DFT results

[GGA-PBEsol] chalcopyrite CuGaSe₂ in I-42d, no. 122, 4 GPa: minimum optical phonon frequency ω_min at the Γ point (imaginary modes negative) = 56.33 cm-1, average lattice thermal conductivity at 300 K = 10.49 W/(m·K), κL (⊥ c, 300 K) = 10.36 W/(m·K), lattice thermal conductivity κL along c at 300 K = 10.76 W/(m·K), directionally averaged lattice thermal conductivity at 300 K without isotope scattering = 10.66 W/(m·K)
[optB86b-vdW] hexagonal HfAg₂ in P6/mmm, no. 191 (remark: without LO-TO splitting): maximum zone-center phonon frequency (no LO-TO splitting) = 186 cm-1
[r²SCAN] TaVIr2O8 in Immm, -1% biaxial strain in the (001) plane: net spin moment = 0.05 μB per atom
[HSE] rhombohedral Pb₄SiGe₃ in R3m, no. 160: density of states within about 0.2 eV of the Fermi energy = 0.298 states/eV per atom
[PET-MAD-S 1.6 (machine-learned potential)] tetragonal CuO in P4₂/mmc, no. 131, under biaxial strain of +4.5% in the (100) plane: mean atomic volume = 11.2 Å³/atom [measured: unstrained CuO (C2/c): volume = 10.13 Å³/atom (diffraction)]
[GGA-PBEsol] orthorhombic Ni₅Al in Cmmm, no. 65, -1.5% axial strain in the [001] direction: mean atomic volume = 10.7 Å³/atom
[GGA-PBEsol] orthorhombic InGaP₂ in Cmmm, no. 65 (remark: doubtful): εs = 12.5
[LDA] SnSi4C5 in Imm2: mean atomic volume = 11.1 Å³/atom
[PET-MAD-S 1.6 (machine-learned potential)] stannite-type Cu₂ZnGeTe₄, -0.75% axial strain in the [100] direction: elastic strain energy = 0.198 meV/atom, uniaxial stress σ (positive in tension) = -0.304 GPa
[r²SCAN] monoclinic ZnAu₂Al in Cm, no. 8: E_form = -0.28 eV per atom
[r²SCAN] orthorhombic ZrSc₂Pt₃Pd₃In₃ in Imm2, no. 44, +2% (100) biaxial strain, out-of-plane dimension fixed (remark: without LO-TO splitting): maximum zone-center phonon frequency (no LO-TO splitting) = 202 cm-1
[r2SCAN+rVV10] tetragonal PbO in I4/m, no. 87, applied [100]–[001] shear of +3.6%: mean distance to the closest neighbouring atom = 2.221 Å, min. O–1NN distance = 2.220 Å, first-shell O bond distance (max.) = 2.232 Å
[GGA-PBEsol] TiWGe4 in F222: λ = 0.627, 300 K electron mean free path = 3.696 nm
[r²SCAN] wurtzite InP, +0.5% axial strain in the [1-100] direction: cell length a = 4.182 Å, unit-cell parameter c = 6.837 Å, density = 4.692 g/cm3, mean distance to the closest neighbouring atom = 2.556 Å, min. P–1NN distance = 2.556 Å, first-shell P bond distance (max.) = 2.564 Å [measured: InP (P63mc): a = 4.142, c = 6.801 Å (nanostructure, X-ray diffraction); unstrained InP (F-43m): density = 4.787 g/cm³ (300 K)]
[HSEsol] monoclinic Hg₅Se₃Te₂ in C2/m, no. 12: theoretical band gap = 0.00 eV
[HISS] rhombohedral AgSbF₆ in R-3, no. 148: electron effective mass m* = 0.62 m0